## MgAu4As2 (P42/mnm)
r²SCAN-L results
calculated band gap: 0.00 eV

## CsNa2Bi (Fm-3m)
OFR2 results
me*: 0.05 m_0

## CaNiO (P4_2/mmc), fixed CaNiN cell
r²SCAN+rVV10 results
remark: doubtful: the average over energy may be far from the value at the Fermi level itself, and can even change the other way
density of states N(E) averaged over approximately EF ± 0.2 eV: 0.331 states/eV per atom

## Fe3PtNi12 (P4/mmm)
DFT (PBEsol) results
C13: 184.8 GPa
C33: 315.6 GPa
C44: 145.2 GPa
maximum local spin moment: 2.885 Bohr magnetons
Poisson's ratio from the Hill-averaged bulk and shear moduli: 0.299
longitudinal sound velocity vl (polycrystalline): 6.035 km/s

## Nb4CrOsB4 (P4/m)
r²SCAN+rVV10 results
density of states N(E) averaged over approximately EF ± 0.2 eV: 0.442 states/eV per atom

## Ag2ReCl6 (Fm-3m)
SCAN results
atomic volume: 23.0 Å³ per atom
observed: Ag2ReCl6 (R-3): volume 23.19 Å³/atom (293 K, diffraction)

## C3H5N9 (P-1)
r²SCAN+D3(BJ) results
me*: 2.34 m_0

## TaHg3 (P-6m2)
DFT (PBEsol) results
minimum optical phonon frequency ω_min at the Γ point (imaginary modes negative): 22.67 cm-1

## CrGa2S4 (P-3m1)
rVV10+SOC results
net magnetic moment μ: 0.49 μB per atom

## Hf2CN (P4/nmm)
hybrid DFT (HSE06) results
calculated band gap: 0.00 eV

## KCNS (Pbcm), +3% uniaxial strain along [100]
PET-OMAD-S (machine-learned potential) results
strain energy: 1.006 meV atom⁻¹
uniaxial stress (tension positive): 0.514 GPa

## ScBN2 (P3m1)
rMS-RPBEl results
hole effective mass mh* harmonically averaged over directions: 1.229 m_0

## Mg2Cd8S6TeSe3 (Pm), under 4 GPa pressure
GW (G0W0 from r²SCAN) results
calculated smallest valence-to-conduction band gap at the same k-point: 2.172 eV

## Ca2CoO3Br (P4/nmm)
HSE06+D3(BJ) results
atomic volume: 14.0 Å³ per atom

## Ni2In-type SrF2 (P63/mmc)
AM05 results
photon energy at which the absorption coefficient reaches 10 μm⁻¹: 7.623 eV
reflectance (589 nm): 5.424 %
refractive index at 589 nm: 1.607
Im(ñ) at 589 nm: 0.000
refractive index at 193 nm: 1.837
Im(ñ) at 193 nm: 0.023
observed: SrF2 (C1, Fm-3m): refractive index 1.442 (at 589 nm)

## La2Li3AlGe4 (P-4m2)
DFT (r2SCAN) results
formation energy: -0.70 eV/atom

## InAl7As7P (Cm), at 6 GPa
hybrid DFT (HSE06) results
calculated band gap: 1.86 eV

## FeCoPtNi (Pmmm), +1% uniaxial deformation along [010]
DFT (PBEsol) results
atomic volume: 11.9 Å³ per atom

## Co3CuAl3 (R3m)
DFT (LDA) results
density of states N(E) averaged over approximately EF ± 0.2 eV: 0.786 states/eV per atom
degree of spin polarisation around EF: -36.92 %
maximum local spin moment: 1.547 Bohr magnetons

## Cr2Ir (Fd-3m), +1% biaxial strain in the (001) plane
PET-OMAD-S (machine-learned potential) results
strain energy: 3.071 meV atom⁻¹
mean biaxial stress (tension positive): 4.121 GPa

## GaSbSe (Cm)
r²SCAN+rVV10 results
formation energy: -0.42 eV/atom

## MgTiAg4 (Cmmm)
SCAN+rVV10 results
calculated band gap: 0.00 eV

## Y2InGaAl3Sb7 (Cm)
DFT (r2SCAN) results
density: 4.983 g/cm³
average nearest-neighbor distance: 2.721 Å
length of lattice vector a: 20.85 Å
lattice constant b: 4.470 Å
lattice constant c: 9.903 Å
angle β between the conventional lattice vectors a and c: 110.7 deg

## rock-salt ZnS (Fm-3m)
r²SCAN+D3(BJ) results
atomic volume: 15.9 Å³ per atom
observed: ZnS (16-layer polytype, P63mc): volume 19.78 Å³/atom (diffraction)

## Co3Cu3Al2 (Amm2), +0.75% (001) biaxial strain
EAM (force field) results
atomic volume: 12.7 Å³ per atom

## Ba2IrO4 (I4/mmm), +1% (001) biaxial strain
PET-OMat-S (machine-learned potential) results
strain energy: 2.135 meV atom⁻¹
mean biaxial stress (tension positive): 2.035 GPa

## Mn2Ni3AlS8 (R-3m)
DFT (r2SCAN) results
atomic volume: 17.0 Å³ per atom

## TiCo7 (Fm-3m)
DFT (PBEsol) results
bulk elastic modulus: 219 GPa

## Ti2CrCoPt2Al2 (Pmmm)
DFT (PBEsol) results
net magnetic moment μ: 0.08 μB per atom

## CaH2 (Fm-3m), -0.5% (001) biaxial strain
r²SCAN0 results
calculated smallest valence-to-conduction band gap at the same k-point: 5.234 eV
strain energy: 0.330 meV atom⁻¹
mean biaxial stress (tension positive): -0.581 GPa

## HfTiFe3As2 (R3m)
hybrid DFT (HSE06) results
remark: doubtful: two programs disagree under PBEsol
refractive index at 589 nm: 5.577
Im(ñ) at 589 nm: 0.433
Im(ñ) at 193 nm: 2.366

## LaSO (Cmce), -2.4% (010) biaxial strain
DFT (PBEsol) results
remark: doubtful
hole effective mass mh* harmonically averaged over directions: 0.996 m_0